| Compound | Space group | Theory | Remark | Result | measured |
|---|---|---|---|---|---|
| NbCo2Ga | Fm-3m | PBEsol | - | mean atomic volume 12.7 Å³/atom | volume = 13.17 Å³/atom (diffraction) |
| InBiTe2 | R-3m | LDA | - | enthalpy of formation -0.23 eV/atom | - |
| wolframite-type GaNbO4 | - | PBEsol | doubtful | hole conductivity effective mass (directional harmonic mean) 2.086 mₑ | - |
| Ti3Te | Cmcm | r2SCAN+SOC | - | enthalpy of formation -0.36 eV/atom | - |
| Fe2MnPt2Ni | P4mm | HSE06 | not the ground state | magnetic moment per atom 2.01 Bohr magnetons per atom | - |
| FeB-type TiSi | - | MACE-MPA-0 (machine-learned potential) | - | mean atomic volume 14.7 Å³/atom | - |
| orthorhombic SiS2 | - | r2SCAN+D3(BJ) | - | bulk elastic modulus 17 GPa | - |
| V5Pd | P4/mmm | SCAN | - | reflectance at 589 nm 60.33 %; RI at 589 nm 3.081; extinction coefficient at 589 nm 3.796; RI at 193 nm 0.994; extinction coefficient at 193 nm 2.322 | - |